DFT results

Task: estimate the DFT (r2SCAN) result for PbCu2(TeO3)2Cl2 (P21).
Answer: formation energy -1.06 eV per atom

Q: What does DFT (r2SCAN) give for CoNiCu (P4/nmm)?
A: The N(EF) is 0.65 per eV per atom.

Q: What does r²SCAN+rVV10 give for SrLa2Sb2 (P4/mbm)?
A: The nearest-neighbour La–Sb distance is 3.29 angstrom and the nearest-neighbour Sr–Sb distance is 3.33 angstrom.

Q: What does r²SCAN+U give for CsNa2MnO4 (I-42m)?
A: The mean atomic volume is 16.5 Å^3/atom.

Experiment gives YMg2 (P63/mmc) a formation enthalpy of -42.61 kJ/mol (calorimetry).
Task: estimate the DFT (r2SCAN) result for YMg2 Laves phase.
Answer: formation energy -0.11 eV per atom

Task: estimate the DFT (r2SCAN) result for AsPO5 (C2/c).
Answer: energy above the convex hull 14 meV/atom, atomization energy per atom 4.65 eV per atom and crystal density 4.15 g/cm^3

Task: estimate the DFT (r2SCAN) result for Ba2Ag6Ga3 (P-62m).
Answer: stiffness matrix element C11 69.8 GPa, stiffness matrix element C12 44.7 GPa, stiffness matrix element C13 38.7 GPa, stiffness matrix element C33 72.1 GPa and stiffness matrix element C44 8.1 GPa

Task: estimate the DFT (r2SCAN) result for RbTl2SbO4 (Cm).
Answer: theoretical smallest direct band-gap energy Eg,dir 2.68 eV and theoretical band gap including spin-orbit coupling 2.63 eV